Simulation summary

[LDA] sodium hexafluoroantimonate (NaSbF6) in Fm-3m, no. 225 (remark: doubtful): harmonic average of the effective mass of holes over crystal directions = 4.275 m_e
[PBE] manganese dioxide (MnO2) in P4_2nm, no. 102: harmonic average of the effective mass of holes over crystal directions = 2.107 m_e, max. atomic spin moment m_s = 2.211 μB; vs measured: MnO2 (rutile, P42/mnm): ordered moment 2.34 μB (for Mn, neutron scattering)
[PBE] Ba2ZrSnO6 in Fm-3m, no. 225, under uniaxial strain of +0.75% in the [111] direction (remark: doubtful): harmonic average of the effective mass of holes over crystal directions = 1.233 m_e
[r²SCAN] LiLa2FeO6 in R-3, no. 148, (0001)-plane biaxial strain: +1.2%: harmonic average of the effective mass of holes over crystal directions = 1.297 m_e, max. atomic spin moment m_s = 2.560 μB, strain energy per atom = 2.066 meV/atom, mean in-plane stress σ_∥ (positive = tensile) = 2.774 GPa
[r²SCAN] Sr2PbTi3O9 in P4/mmm, no. 123 (remark: doubtful): harmonic average of the effective mass of holes over crystal directions = 1.431 m_e
[PBE+D3(BJ)] ordered WSe1.75Te0.25 in P3m1, no. 156: harmonic average of the effective mass of holes over crystal directions = 1.189 m_e
[PBE] Ca2PbSnO6 in Pmm2 (remark: doubtful): harmonic average of the effective mass of holes over crystal directions = 1.648 m_e
[PBE] ScGa2PO7 in Cm, no. 8, under uniaxial strain of +1.5% in the [010] direction (remark: doubtful): harmonic average of the effective mass of holes over crystal directions = 3.896 m_e